First-principles data

Calculations on Ca₂Sb₂O₇ in C2/m, #12 with DFT-r2SCAN (remark: without LO-TO splitting) yield an ω_max(Γ) of 851 1/cm. Calculations on LuSbBr₆ in C2, #5 with HSE06+D3 yield an avg. NN distance at the Br site (2 neighbors) of 2.780 angstrom. When In0.8Ga0.2As (alloy, zinc blende, F-43m) is measured, the band gap is 0.52 eV (film, 300 K, photoluminescence). Calculations on In₄GaAs₅ in Imm2, #44 (at the lattice parameters of In₄GaP₅) with DFT-HSE06 yield a computed minimum direct energy gap of 1.139 eV. With DFT-PBEsol, we obtain for Cs₂AsNO₆ in Pmm2, #25 (remark: doubtful) a directionally averaged hole effective mass (harmonic mean) of 9.271 m₀. With DFT (LDA), we obtain for BaSc₂Ag₃ in P4/mmm, #123 (remark: doubtful: it includes the strain energy of another functional's geometry) a formation energy of -0.23 eV/atom. Calculations on Ni₂AgCuIn₂ in P3m1, #156 (-2% equibiaxial strain in (112̄0)) with DFT-r2SCAN yield a min. optical phonon freq. at Γ (imag. as negative) of 71.08 1/cm. Calculations on Pt₃TeSSe₄ in P3m1, #156 (+2% (0001) biaxial strain, out-of-plane dimension fixed) with HSEsol yield a computed energy band gap of 0.00 eV. With B1WC, we obtain for Zr₃Sn₂S₅Se₅ in P3m1, #156 a computed energy band gap of 1.03 eV. Calculations on BaHfAs₂O₈ in C2/m, #12 with SevenNet-0 (machine-learned potential) yield a Voigt–Reuss–Hill shear modulus of 29.55 GPa, a Young's modulus (Voigt–Reuss–Hill average) of 73.88 GPa, a ν (Hill average) of 0.250, a vL (polycrystal) of 4.239 km/s, a vt (polycrystal) of 2.447 km/s and a Debye temperature (elastic) of 316.8 K. Measurements on YAlO3 (P63/mmc) find a volume of 12.34 Å³/atom (diffraction). Calculations on YAlO₃ in P6₃cm, #185 with vdW-DF2 yield a V/N of 12.4 Å³ per atom. With SevenNet-0 (machine-learned potential), we obtain for MoPtNi₂ in I4/mmm, #139 (remark: doubtful: it relaxed to a cell whose proportions differ from the given one's by over 8%) a Voigt–Reuss–Hill shear modulus of 55.75 GPa, a Young's modulus (Voigt–Reuss–Hill average) of 154.8 GPa, a total-energy difference E − E_I4̄m2 of -22.10 meV atom⁻¹, a ν (Hill average) of 0.388, a vL (polycrystal) of 4.846 km/s and a vt (polycrystal) of 2.071 km/s. Calculations on BaCa₃Se₄ in Cmmm, #65 with DFT-PBEsol yield a low-frequency dielectric constant of 13.7. With DFT-r2SCAN, we obtain for Ca₂Cu₂PAs in P6̄m2, #187 (+0.8% [11̄00] uniaxial strain) an avg. transverse strain εT of -0.191 %. With r²SCAN-L, we obtain for Hf₂NiAu in P4mm, #99 (at the lattice parameters of Ti₂NiAu) a near-Fermi-level density of states (DOS, window half-width ≈ 0.2 eV) of 0.505 states/eV per atom and an average Fermi velocity of 4.506 10⁵ m/s. With SevenNet-l3i5 (machine-learned potential), we obtain for Ti₆AgIn in Pm3̄, #200 a ν (Hill average) of 0.417, a vL (polycrystal) of 4.701 km/s, a vt (polycrystal) of 1.769 km/s and a Debye temperature (elastic) of 230.1 K. With DFT-r2SCAN, we obtain for InGa₃AsBi₃ in R3m, #160 (remark: without LO-TO splitting) an ω_max(Γ) of 236 1/cm. With DFT-PBEsol, we obtain for CsKLi₂ZrSe₄ in P2, #3 (remark: without LO-TO splitting) an ω_max(Γ) of 410 1/cm. With DFT (LDA), we obtain for BaAuAgSn₂ in F222, #22 a near-Fermi-level density of states (DOS, window half-width ≈ 0.4 eV) of 0.394 states/eV per atom. Calculations on CaCu₂SeS in C2/m, #12 with DFT-HSE06 yield a formation energy of -1.07 eV/atom. Calculations on Y₂SiMoO₈ in I4̄, #82 with DFT-HSE06 yield a V/N of 11.6 Å³ per atom. With PET-MAD-S 1.6+D3(BJ) (machine-learned potential), we obtain for Ga7AlS8 in P3m1 (-0.5% uniaxial strain along [11-20]) a V/N of 21.4 Å³ per atom. Calculations on Bi₂STeBr₂ in P3m1, #156 with DFT (LDA) yield an elastic stiffness constant C13 of 17.28 GPa, an elastic stiffness constant C33 of 33.45 GPa, an elastic stiffness constant C44 of 12.61 GPa and a ν (Hill average) of 0.283. With DFT-HSE06, we obtain for RhPt in R3̄m, #166 a computed energy band gap of 0.00 eV. Calculations on Ti₈Ni₂AgPd in I4/mmm, #139 with BEEF-vdW yield a formation energy of -0.25 eV/atom.